Simulation summary

Crystal	Space group	System	Method	Remark	Result	expt.
Si6CSn4Ge	P1	biaxial ε∥ = -1.5%, (010) plane	LDA	-	D(E) averaged from about 0.4 eV below to about 0.4 eV above EF 0.084 states/eV per atom; E_strain 5.445 meV per atom; average in-plane stress (tensile positive) -2.736 GPa	-
ordered Co3NiSi0.5Ge1.5	P3m1	-	r2SCAN	-	D(E) averaged from about 0.4 eV below to about 0.4 eV above EF 0.828 states/eV per atom; spin polarization P close to the Fermi level -39.39 %; maximum atom-resolved spin moment 1.503 Bohr magnetons	-
ZrV3S5Te3	P3m1	keeping the ZrMo3S5Te3 lattice	SCAN+rVV10	-	D(E) averaged from about 0.4 eV below to about 0.4 eV above EF 0.376 states/eV per atom; spin polarization P close to the Fermi level 14.38 %; maximum atom-resolved spin moment 1.220 Bohr magnetons	-
ordered Zr2AuZn0.75Hg0.25	Immm	-	LDA	-	D(E) averaged from about 0.4 eV below to about 0.4 eV above EF 0.912 states/eV per atom	-
CrRhNi2	F222	biaxial ε∥ = -1.2%, (001) plane	mBEEF	-	D(E) averaged from about 0.4 eV below to about 0.4 eV above EF 0.993 states/eV per atom; spin polarization P close to the Fermi level -16.00 %; maximum atom-resolved spin moment 2.908 Bohr magnetons	-
Ru4CoIr7	C2	-	HSE06	doubtful: a missing or small moment may come from starting with too little spin, or none	D(E) averaged from about 0.4 eV below to about 0.4 eV above EF 0.701 states/eV per atom	-
V2Pt2Se5Te3	P3m1	-	LDA	doubtful: the average over energy may be far from the value at the Fermi level itself, and can even change the other way	D(E) averaged from about 0.4 eV below to about 0.4 eV above EF 0.626 states/eV per atom	-
NpSi2	C2/c	biaxial ε∥ = +3%, (010) plane	rVV10	-	D(E) averaged from about 0.4 eV below to about 0.4 eV above EF 1.477 states/eV per atom; maximum atom-resolved spin moment 3.371 Bohr magnetons	-
Pt2Ni2AgRu3	Amm2	-	HSE06	doubtful: the average over energy may be far from the value at the Fermi level itself, and can even change the other way	D(E) averaged from about 0.4 eV below to about 0.4 eV above EF 0.920 states/eV per atom	-
ordered Hf0.75Zr0.25PdGe	Cm	under uniaxial strain of +1% in the [100] direction, other dimensions fixed	HSE06	-	D(E) averaged from about 0.4 eV below to about 0.4 eV above EF 0.205 states/eV per atom	-
W2MoSiC4	P3m1	biaxial ε∥ = -1%, (0001) plane	r2SCAN	-	D(E) averaged from about 0.4 eV below to about 0.4 eV above EF 0.479 states/eV per atom; E_strain 2.884 meV per atom; average in-plane stress (tensile positive) -3.895 GPa	-
Ti6TeS	Pm	-	HSE06	-	D(E) averaged from about 0.4 eV below to about 0.4 eV above EF 0.520 states/eV per atom	-
Ni3PdPt4Pb4	I4mm	biaxial ε∥ = -1.5%, (100) plane	PBEsol	-	D(E) averaged from about 0.4 eV below to about 0.4 eV above EF 0.735 states/eV per atom; E_strain 2.783 meV per atom; average in-plane stress (tensile positive) -1.696 GPa	-
ZrPt5Co2	I4/mmm	↑↓↑↓ spin stacking of (001) planes	HSE12s	-	D(E) averaged from about 0.4 eV below to about 0.4 eV above EF 0.263 states/eV per atom; maximum atom-resolved spin moment 2.583 Bohr magnetons	-
Co11Si5	Pm-3m	-	PBEsol	-	D(E) averaged from about 0.4 eV below to about 0.4 eV above EF 1.113 states/eV per atom; spin polarization P close to the Fermi level -57.97 %; stiffness matrix element C11 231.4 GPa; stiffness matrix element C12 243.2 GPa; stiffness matrix element C44 142.4 GPa; maximum atom-resolved spin moment 1.345 Bohr magnetons	-
C12H8Br2AuN4	P-1	10 GPa	r²SCAN+D3(BJ)	doubtful: the average over energy may be far from the value at the Fermi level itself, and can even change the other way	D(E) averaged from about 0.4 eV below to about 0.4 eV above EF 0.101 states/eV per atom	-
GaBi4Se7	P-3m1	-	vdW-DF3-opt1	-	D(E) averaged from about 0.4 eV below to about 0.4 eV above EF 0.235 states/eV per atom	-
VAu4	C2/m	biaxial ε∥ = +1%, (100) plane	HSE06	-	D(E) averaged from about 0.4 eV below to about 0.4 eV above EF 0.231 states/eV per atom; maximum atom-resolved spin moment 2.565 Bohr magnetons; E_strain 1.393 meV per atom; average in-plane stress (tensile positive) 1.398 GPa	unstrained VAu4 (I4/m): ordered moment = 1 μB (for V, pulsed-field magnetization)
TiMo3Se7Te	P3m1	-	GFN1-xTB (tight binding)	doubtful: it relaxed to a cell whose proportions differ from the given one's by over 8%	D(E) averaged from about 0.4 eV below to about 0.4 eV above EF 0.405 states/eV per atom	-
Fe2GaC	P-6m2	-	PBEsol	-	D(E) averaged from about 0.4 eV below to about 0.4 eV above EF 0.678 states/eV per atom; isotropic shear modulus μ (Hill approximation) 77.11 GPa; E_VRH 205.7 GPa; stiffness matrix element C11 296.6 GPa; stiffness matrix element C12 163.6 GPa; stiffness matrix element C13 152.0 GPa	-
Sc3Ti5P8	R-3m	-	PBEsol	-	D(E) averaged from about 0.4 eV below to about 0.4 eV above EF 0.501 states/eV per atom	-
ordered Hf0.25Zr0.25Ti1.5Mn	I4/mmm	15 GPa	r²SCAN+rVV10+SOC	doubtful: the average over energy may be far from the value at the Fermi level itself, and can even change the other way	D(E) averaged from about 0.4 eV below to about 0.4 eV above EF 1.032 states/eV per atom	-
Ni8AuInSn2	P3m1	-	r²SCAN+SOC	-	D(E) averaged from about 0.4 eV below to about 0.4 eV above EF 0.823 states/eV per atom	-
Fe2Co7Ni3	Cm	-	HSE12s	-	D(E) averaged from about 0.4 eV below to about 0.4 eV above EF 0.222 states/eV per atom; spin polarization P close to the Fermi level -16.58 %; maximum atom-resolved spin moment 3.330 Bohr magnetons	-